DFT results

## cubic TiZn in Pm-3m, constrained to the MnZn lattice
GGA-PBEsol results
bulk modulus: 251 GPa

## monoclinic ordered MgS0.8Se0.2 in Cm
MACE-MPA-0 (machine-learned potential) results
bulk modulus: 54 GPa

## trigonal CdZn3SeTe3 in P3m1
r²SCAN results
bulk modulus: 49 GPa

## cubic Ni2Si (dinickel silicide) in Fm-3m
GGA-PBEsol results
bulk modulus: 187 GPa
observed: Ni2Si (orthorhombic Pbnm, Pnma): bulk modulus 147 GPa (x-ray diffraction)

## rhombohedral ordered AlP0.5As0.5 in R3m
SevenNet-l3i5+D3(BJ) (machine-learned potential) results
bulk modulus: 87 GPa

## 2H-tungsten(IV) selenide in P63/mmc
rev-vdW-DF2 results
bulk modulus: 51 GPa
observed: bulk modulus 72 GPa

## CoPdSi2 in P21
PET-OMat-S (machine-learned potential) results
bulk modulus: 182 GPa

## BaSr2Ti3O9 in P-3m1
GGA-PBEsol results
bulk modulus: 183 GPa

## orthorhombic Ag2CuAl in Pmm2
PET-MAD-S 1.6 (machine-learned potential) results
bulk modulus: 108 GPa

## hexagonal Pd6GeSi2 in P-62m
MACE-MPA-0 (machine-learned potential) results
bulk modulus: 166 GPa

## low cristobalite (silicon dioxide)
PET-OMat-S+D3(BJ) (machine-learned potential) results
bulk modulus: 17 GPa
observed: bulk modulus 16.4 GPa (α-cristobalite, 298 K, adiabatic)

## trigonal ScMn2Sb2 in P-3m1
PET-OMat-S (machine-learned potential) results
bulk modulus: 37 GPa

## cubic Cs2SnF6 (cesium hexafluorostannate(IV)) in Fm-3m
PET-MAD-S 1.6+D3(BJ) (machine-learned potential) results
bulk modulus: 19 GPa

## Co in Fm-3m
GGA-PBEsol results
bulk modulus: 244 GPa
observed: bulk modulus 182 GPa (300 K)

## cubic W3Pt in Pm-3m
SevenNet-l3i5 (machine-learned potential) results
bulk modulus: 303 GPa

## tetragonal KNaTa2O6 in P4/mmm
r²SCAN results
bulk modulus: 211 GPa